MACE-MPA-0 (machine-learned potential) gives CaFeOS (Cmc21) (at 2 GPa) (remark: doubtful: it relaxed to a cell whose proportions differ from the given one's by over 8%) a mean atomic volume of 18 A^3/atom. Experimentally, CaFeOS (P63mc) at ambient pressure has a volume of 17.29 Å³/atom (293 K, diffraction).
r²SCAN predicts that HfMo2N4W (P3m1) (at 5 GPa) has a mean atomic volume of 10 A^3/atom.
PET-OMat-S (machine-learned potential) gives YCd4BiO4 (P4/mmm) a mean atomic volume of 19 A^3/atom.
GGA-PBEsol predicts that BiIn5Sb4 (Cm) has a mean atomic volume of 35 A^3/atom.
r²SCAN predicts that Ruddlesden-Popper Sr2TiO4 (I4/mmm) (-1% uniaxial strain along [100]) has a mean atomic volume of 14 A^3/atom. When unstrained Sr2TiO4 (I4/mmm) is measured, the volume is 13.58 Å³/atom (diffraction).
GGA-PBEsol predicts that MnP2V (P-3m1) has a mean atomic volume of 12 A^3/atom.
PBE+D3(BJ) predicts that cubic H2La (+1.5% [001] uniaxial strain) has a mean atomic volume of 15 A^3/atom. As measured, unstrained H2La (Fm-3m) has a volume of 15.09 Å³/atom (diffraction).
GGA-PBE predicts that Ge3Si2Sn (Imm2) ((001) plane strained biaxially by -1.2%) has a mean atomic volume of 24 A^3/atom.
PET-OMAD-S+D3(BJ) (machine-learned potential) predicts that β-quartz GeO2 has a mean atomic volume of 16 A^3/atom. In the lab, GeO2 (P42/mnm) shows a volume of 9.22 Å³/atom (diffraction).
GGA-PBE gives CoCuSn2 (P-3m1) a mean atomic volume of 19 A^3/atom.
MACE-MPA-0 (machine-learned potential) predicts that AlLaS3 (R3m) (at 4.5 GPa) has a mean atomic volume of 20 A^3/atom.
GGA-PBE predicts that GeMg2O4 (P-3m1) has a mean atomic volume of 11 A^3/atom. In the lab, GeMg2O4 (Fd-3m) shows a volume of 10.01 Å³/atom (diffraction).
SevenNet-0 (machine-learned potential) predicts that CuMgZn (Imma) has a mean atomic volume of 15 A^3/atom.
GGA-PBEsol predicts that LaO4Ta (P2/c) has a mean atomic volume of 14 A^3/atom. As measured, LaO4Ta (Cmc21) has a volume of 13.61 Å³/atom (diffraction).
GGA-PBE gives Nb2CN (Fd-3m) a mean atomic volume of 11 A^3/atom.
GGA-PBE gives Al4La (I4/mmm) a mean atomic volume of 21 A^3/atom.
WC predicts that Ba2O6TiZr (P4mm) has a mean atomic volume of 14 A^3/atom.
r²SCAN predicts that AgAu2Sn (P-6m2) ((0001) plane strained biaxially by +0.8%) has a mean atomic volume of 22 A^3/atom.
PET-MAD-S 1.6 (machine-learned potential) predicts that GaIn3Se2Te2 (C2) ((010) plane strained biaxially by +0.75%) has a mean atomic volume of 31 A^3/atom.
GGA-PBE gives AlIn2O6Sc (R3) a mean atomic volume of 12 A^3/atom.
PBE+U predicts that TmEu2ReC7 (Cmcm) has a mean atomic volume of 12 A^3/atom.
GGA-PBE predicts that rutile O2Sn (P42/mnm) has a mean atomic volume of 13 A^3/atom. In the lab, it shows a volume of 11.97 Å³/atom (diffraction).
GGA-PBE predicts that tetragonal perovskite O3PbTi has a mean atomic volume of 14 A^3/atom. As measured, it has a volume of 12.68 Å³/atom (298 K, diffraction).
PBE+D3(BJ) predicts that PtS4Ta (C2/m) has a mean atomic volume of 19 A^3/atom.